Task: estimate the DFT-PBEsol result for a neutral P vacancy in orthorhombic Na4Ag2PSb [Amm2, No. 38] (32-atom cell).
Answer: calculated widest DOS gap near the Fermi level E_F 0.492 eV and calculated energy gap between occupied and unoccupied states 0.000 eV

Q: What does hybrid DFT (HSE06) give for a neutral Ta interstitial in NaTaN2 [I-42d] (32-atom cell)?
A: The calculated widest DOS gap near the Fermi level E_F is 1.426 eV, the calculated energy gap between occupied and unoccupied states is 0.297 eV, the net spin magnetisation per cell is 1 μB and the highest spin magnetic moment among all atomic sites is 0.126 μB.

Task: estimate the r2SCAN0 result for orthorhombic Mg3Zn4O7 [Imm2, No. 44].
Answer: calculated widest DOS gap near the Fermi level E_F 4.465 eV and calculated energy gap between occupied and unoccupied states 4.465 eV

Q: What does AM05 give for a Bi-on-Mg substitution in orthorhombic Li2MgBr4 [Cmmm, No. 65] (1 in 8)?
A: The calculated widest DOS gap near the Fermi level E_F is 3.095 eV and the calculated energy gap between occupied and unoccupied states is 0.429 eV.

Task: estimate the DFT-PBEsol result for an As-on-S substitution in trigonal Th2N2S [P-3m1, No. 164] (1 in 6).
Answer: calculated widest DOS gap near the Fermi level E_F 1.297 eV and calculated energy gap between occupied and unoccupied states 0.000 eV

Task: estimate the hybrid DFT (HSE06) result for Bi substituting for Zn in orthorhombic ZnSiN2 [Pna21] (1 in 8).
Answer: calculated widest DOS gap near the Fermi level E_F 1.569 eV, calculated energy gap between occupied and unoccupied states 1.200 eV, net spin magnetisation per cell 1 μB and highest spin magnetic moment among all atomic sites 0.169 μB

Task: estimate the hybrid DFT (HSE06) result for a neutral Tl vacancy in monoclinic NaLa2TlTe4 [P2/m, No. 10] (32-atom cell).
Answer: calculated widest DOS gap near the Fermi level E_F 1.700 eV and calculated energy gap between occupied and unoccupied states 0.000 eV

Q: What does CAM-B3LYP give for rhombohedral KCd2Zn2As3 [R-3m, No. 166]?
A: The calculated widest DOS gap near the Fermi level E_F is 2.649 eV and the calculated energy gap between occupied and unoccupied states is 2.649 eV.

Q: What does hybrid DFT (HSE06) give for a Bi-on-Sn substitution in rhombohedral TiSn3S7Se [R3m, No. 160] (1 in 6) (remark: doubtful)?
A: The calculated widest DOS gap near the Fermi level E_F is 0.583 eV, the net spin magnetisation per cell is 0.000 μB and the highest spin magnetic moment among all atomic sites is 0.000 μB.

Q: What does hybrid DFT (HSE06) give for Ni substituting for Zn in zinc-blende ZnSe [F-43m] (12.5% Ni) (remark: doubtful: the cells may be in different spin or electronic states, so their differences needn't come from the stated change)?
A: The calculated widest DOS gap near the Fermi level E_F is 0.838 eV, the calculated energy gap between occupied and unoccupied states is 0.838 eV and the highest spin magnetic moment among all atomic sites is 1.512 μB.
Experiment gives undoped ZnSe (sphalerite, F-43m) a band gap of 2.58 eV (at Γ).

Task: estimate the hybrid DFT (HSE06) result for β-Al2TiO5 [Cmcm, No. 63].
Answer: calculated widest DOS gap near the Fermi level E_F 4.752 eV and calculated energy gap between occupied and unoccupied states 4.752 eV

Q: What does DFT (r2SCAN) give for triclinic Cr3AgO8 [P-1, No. 2]?
A: The calculated widest DOS gap near the Fermi level E_F is 0.896 eV and the calculated energy gap between occupied and unoccupied states is 0.896 eV.

Q: What does hybrid DFT (HSE06) give for As substituting for Te in BeZn3Te4 [I-42m] (1 in 16)?
A: The calculated widest DOS gap near the Fermi level E_F is 2.589 eV and the calculated energy gap between occupied and unoccupied states is 0.000 eV.

Task: estimate the DFT-PBEsol result for a Br-on-S substitution (1-fold site) in monoclinic Tl2PbZrS4 [C2/c, No. 15] (12.5% Br).
Answer: calculated widest DOS gap near the Fermi level E_F 0.834 eV and calculated energy gap between occupied and unoccupied states 0.000 eV

Q: What does hybrid DFT (HSE06) give for an Y-on-Ag substitution in chalcopyrite AgAlS2 (1 in 10) (remark: doubtful: the moment doesn't fit the electron count, so bands are partly filled on this k-mesh)?
A: The calculated widest DOS gap near the Fermi level E_F is 2.904 eV, the calculated energy gap between occupied and unoccupied states is 0.000 eV, the net spin magnetisation per cell is 1.5 μB and the highest spin magnetic moment among all atomic sites is 0.600 μB.
When undoped AgAlS2 (I-42d) is measured, the band gap is 3.13 eV (single crystal, room-temperature gap).

Q: What does hybrid DFT (HSE06) give for a K-on-Sr substitution in monoclinic LiSrBO3 [P21/c, No. 14] (1 in 4)?
A: The calculated widest DOS gap near the Fermi level E_F is 5.635 eV, the calculated energy gap between occupied and unoccupied states is 0.061 eV, the net spin magnetisation per cell is 1 μB and the highest spin magnetic moment among all atomic sites is 0.221 μB.
In the lab, LiSrBO3 (P21/c) shows an optical gap of 5.81 eV (powder, Gd-doped phosphor study, sol-gel, diffuse reflectance).

Q: What does hybrid DFT (HSE06) give for an As-on-S substitution (site 2 of 3) in orthorhombic HgZn5S3Se3 [Pmm2, No. 25] (1 in 6)?
A: The calculated widest DOS gap near the Fermi level E_F is 1.593 eV and the calculated energy gap between occupied and unoccupied states is 0.000 eV.

Task: estimate the rVV10 result for Ru substituting for Ga in GaS [R-3m] (1 in 14) (remark: doubtful).
Answer: calculated widest DOS gap near the Fermi level E_F 0.287 eV
When GaS (3-layer polytype, R-3m) is measured, the band gap is 2.55 eV (film, room-temperature photoluminescence).

Q: What does DFT-PBEsol give for a Lu-on-Ti substitution in tetragonal SrTiO3 (1 in 8) (remark: doubtful: the moment doesn't fit the electron count, so bands are partly filled on this k-mesh)?
A: The calculated widest DOS gap near the Fermi level E_F is 1.971 eV and the calculated energy gap between occupied and unoccupied states is 0.000 eV.
In experiments on undoped SrTiO3 (perovskite, I4/mcm), the band gap is 3.22 eV (single crystal, 8 K, photoluminescence).

Task: estimate the TPSSh result for triclinic NbSe2Cl2 [P-1, No. 2].
Answer: calculated widest DOS gap near the Fermi level E_F 1.745 eV and calculated energy gap between occupied and unoccupied states 1.745 eV

Q: What does hybrid DFT (HSE06) give for a Te-on-Se substitution (site 2 of 2) in rhombohedral SnSSe [R3m, No. 160] (1 in 8)?
A: The calculated widest DOS gap near the Fermi level E_F is 0.820 eV and the calculated energy gap between occupied and unoccupied states is 0.820 eV.
In experiments on SnSSe (alloy, P-3m1), the band gap is 1.59 eV (nanostructure, diffuse reflectance).

Task: estimate the r2SCAN+D3(BJ) result for a C-on-P substitution (site 1 of 2) in trigonal Ga6P5As [P31m, No. 157] (1 in 15).
Answer: calculated widest DOS gap near the Fermi level E_F 1.593 eV and calculated energy gap between occupied and unoccupied states 0.000 eV

Q: What does hybrid DFT (HSE06) give for I substituting for Se (next to 2 Cd and 2 Mg) in MgCd2SeTe2 [P1] (1 in 6)?
A: The calculated widest DOS gap near the Fermi level E_F is 1.725 eV and the calculated energy gap between occupied and unoccupied states is 0.000 eV.

Task: estimate the DFT (r2SCAN) result for a Pd-on-B substitution in cubic BN (1 in 27).
Answer: calculated widest DOS gap near the Fermi level E_F 2.116 eV and calculated energy gap between occupied and unoccupied states 0.203 eV
In experiments on undoped BN (cubic, F-43m), the band gap is 6.0 eV.

Q: What does hybrid DFT (HSE06) give for a neutral S vacancy (site 6 of 6) in trigonal CdZn7S6Te2 [P3m1, No. 156] (48-atom cell)?
A: The calculated widest DOS gap near the Fermi level E_F is 0.869 eV and the calculated energy gap between occupied and unoccupied states is 0.869 eV.

Task: estimate the hybrid DFT (HSE06) result for trigonal Ti2MnF9 [P-3m1, No. 164] (remark: doubtful).
Answer: calculated widest DOS gap near the Fermi level E_F 2.119 eV

Task: estimate the PBE0-1/3 result for a Zn-on-Hg substitution (next to 1 S and 3 Se) in monoclinic Hg3SSe2 [Cm, No. 8] (1 in 18).
Answer: calculated widest DOS gap near the Fermi level E_F 1.300 eV and calculated energy gap between occupied and unoccupied states 1.300 eV

Task: estimate the r2SCAN+D4 result for a neutral O vacancy (site 6 of 6) in monoclinic MgCd3Zn2O6 [Cm, No. 8] (24-atom cell).
Answer: calculated widest DOS gap near the Fermi level E_F 1.056 eV and calculated energy gap between occupied and unoccupied states 1.056 eV

Q: What does hybrid DFT (HSE06) give for a Ga-on-Cd substitution in tetragonal MgCdHg2Se4 [I-42m, No. 121] (1 in 4)?
A: The calculated widest DOS gap near the Fermi level E_F is 0.938 eV and the calculated energy gap between occupied and unoccupied states is 0.000 eV.

Q: What does hybrid DFT (HSE06) give for a neutral Al vacancy (next to 4 As) in trigonal GaAl3PAs3 [P3m1, No. 156] (32-atom cell) (remark: doubtful: a hybrid seldom loses a moment, so this one has probably kept a false state from its start)?
A: The calculated widest DOS gap near the Fermi level E_F is 1.441 eV, the calculated energy gap between occupied and unoccupied states is 0.000 eV, the net spin magnetisation per cell is 0.000 μB and the highest spin magnetic moment among all atomic sites is 0.000 μB.

Q: What does GW (G0W0 from r2SCAN) give for an As-on-O substitution (next to 1 Fe) in orthorhombic Sr4FeSbO8 [Cmmm, No. 65] (1 in 16) (remark: not the ground state)?
A: The calculated widest DOS gap near the Fermi level E_F is 2.068 eV and the calculated energy gap between occupied and unoccupied states is 2.068 eV.

Task: estimate the HSE12 result for K2NiF4-type Ba2ZrO4.
Answer: calculated widest DOS gap near the Fermi level E_F 5.090 eV and calculated energy gap between occupied and unoccupied states 5.090 eV